First-principles data

Formula, Symmetry, System, Method, Remark, Result, expt.
Ag2 Cd1 Se4 Si1, I-4, -, MACE-MPA-0 (machine-learned potential), -, heat of formation -0.4 eV per atom, -
Cd1 Pb3 Se4, C2/m, +1.5% (100) biaxial strain, rSCAN, -, harmonic mean of the directional hole effective masses 0.256 m_e; strain energy 2.832 meV/atom; ⟨σ∥⟩ (tension positive) 1.089 GPa, -
N2 O1 Zr2, I4/mmm, -, PBEsol, -, length of lattice vector a 3.991 Å; c lattice constant 11.02 Å; ρ 4.283 g/cm3; average nearest-neighbor distance 2.035 Å; minimum distance from N to its nearest neighbors 2.149 Å; distance from N to its farthest first-shell neighbor 2.149 Å, -
N8 Si3 Zr3, R3, +1.2% (0001) biaxial strain, PET-OMAD-S (machine-learned potential), -, cell volume per atom 12 Å3/atom, -
Ba3 N2 O12 Si6, P-3, -, PBE, -, harmonic mean of the directional hole effective masses 1.880 m_e, -
Gd2 O2 S1, I4/mmm, -, PBEsol, -, net spin moment 2.8 μB/atom, -
scrutinyite (PbO2), -, -, optB88-vdW, doubtful: it relaxed to a cell whose proportions differ from the given one's by over 8%, Voigt–Reuss–Hill shear modulus 27.49 GPa; Young's modulus (Voigt–Reuss–Hill average) 74.13 GPa; νH 0.348; polycrystalline longitudinal sound velocity 3.539 km s⁻¹; transverse acoustic velocity vT in polycrystalline form 1.708 km s⁻¹; Debye temperature from elastic constants 236.9 K, -
Mo1 Nb1 S2 Se2, P3m1, -, rev-vdW-DF2, -, heat of formation -0.9 eV per atom, -
Al1 La1 Se3, P63/mmc, -, PBEsol, -, theoretical energy gap 0.4 eV, -
Ga8 Se7 Te1, P3m1, -, PET-OMat-S+D3(BJ) (machine-learned potential), -, c44 8.89 GPa; νH 0.256, -
Ag1 Re2, Cmmm, -, PBEsol, doubtful: it includes the strain energy of another functional's geometry, heat of formation 0.6 eV per atom, -
Hg1 Se6 Zn5, P3m1, -, SevenNet-0 (machine-learned potential), without LO-TO splitting, highest Γ-point phonon frequency 207 cm-1, -
O8 Si1 Sn2 Zr1, C2/m, -, PBE, -, harmonic mean of the directional hole effective masses 1.752 m_e, -
Au4 In3 Sn1, Pmm2, +3% (010) biaxial strain, revTPSS, -, theoretical energy gap 0.0 eV, -
AgCuAl2, P2/m, +2.4% biaxial strain in the (001) plane, EAM (force field), doubtful: it relaxed to a cell whose proportions differ from the given one's by over 8%, lowest ω_opt(Γ) (< 0 if imaginary) 86.50 cm-1, -
Ag2CoVF7, Imma, -, PBE+U, -, largest atomic spin magnetic moment 2.790 μ_B, -
NaLiTa2O6, Cmmm, -, MACE-MPA-0 (machine-learned potential), -, Voigt–Reuss–Hill shear modulus 104.0 GPa; Young's modulus (Voigt–Reuss–Hill average) 251.5 GPa; νH 0.209; polycrystalline longitudinal sound velocity 6.464 km s⁻¹; transverse acoustic velocity vT in polycrystalline form 3.919 km s⁻¹; Debye temperature from elastic constants 563.7 K, -
In3GaO6, R3, "+2.4% uniaxial strain along [0001], other dimensions held", RPBE, -, theoretical energy gap 1.1 eV, -
C1 W2, Pbcn, -, PBEsol, -, mean density of states in a window of roughly ±0.4 eV centred on EF 0.475 states/eV per atom, -
hexagonal YPO4, P6222, -, PET-OMat-S (machine-learned potential), -, cell volume per atom 14 Å3/atom, YPO4 (I41/amd): volume = 11.90 Å³/atom (diffraction)
As2 Cd1 Ge1, Aem2, "(100)-plane biaxial strain: +1.6%, cell clamped out of plane", r2SCAN, -, average nearest-neighbor distance 2.489 Å; minimum distance from Cd to its nearest neighbors 2.623 Å; distance from Cd to its farthest first-shell neighbor 2.714 Å, -
4H-SiC, P63mc, "(0001)-plane biaxial strain: +1.5%, cell clamped out of plane", revPBE, -, harmonic mean of the directional hole effective masses 0.595 m_e; strain energy 7.639 meV/atom; ⟨σ∥⟩ (tension positive) 8.076 GPa, "unstrained SiC (4H, P63mc): hole mass = 1 m_e (density-of-states)"
SnCdZn2O4, Pm, -, PW91, -, theoretical energy gap 0.3 eV, -
C8 Hf1 Si7, P3m1, -, PET-OMAD-S (machine-learned potential), -, cell volume per atom 11 Å3/atom, -
Mg1 O2 Zn1, Cm, +0.75% uniaxial deformation along [100], PBE, -, length of lattice vector a 11.96 Å; b-axis lattice constant 3.296 Å; c lattice constant 5.676 Å; ρ 4.106 g/cm3; average nearest-neighbor distance 1.990 Å; minimum distance from O to its nearest neighbors 1.982 Å, -
PbGePAs, R3m, -, LDA, doubtful: the gap is so narrow that the bands may be inverted, electron band mass 0.32 m_e, -
Br7 Ga4, R-3m, +0.75% (0001) biaxial strain, r2SCAN, -, harmonic mean of the directional hole effective masses 2.687 m_e; strain energy 0.198 meV/atom; ⟨σ∥⟩ (tension positive) 0.246 GPa, -
Al2 C2 Hf3 Ti1, P3m1, -0.75% (10-10) biaxial strain, r2SCAN, -, c lattice constant 14.06 Å; ρ 8.754 g/cm3; average nearest-neighbor distance 2.386 Å; minimum distance from Hf to its nearest neighbors 2.233 Å; distance from Hf to its farthest first-shell neighbor 2.251 Å; out-of-plane strain ε⊥ for the (10-10) orientation 0.323 %, -
rocksalt BaSe, Fm-3m, -, PW91, -, theoretical energy gap 2.0 eV, band gap = 3.58 eV
CsCl-type MgPd, -, -, EAM (force field), -, cell volume per atom 18 Å3/atom, volume = 15.78 Å³/atom (diffraction)
Mo2 Rh1 Ru3 W2, Pm, -2.4% uniaxial deformation along [100], PET-OMat-S (machine-learned potential), -, cell volume per atom 15 Å3/atom, -
Ni6 Sb1 Se2, I4mm, -, PW91, -, mean density of states in a window of roughly ±0.2 eV centred on EF 0.807 states/eV per atom, -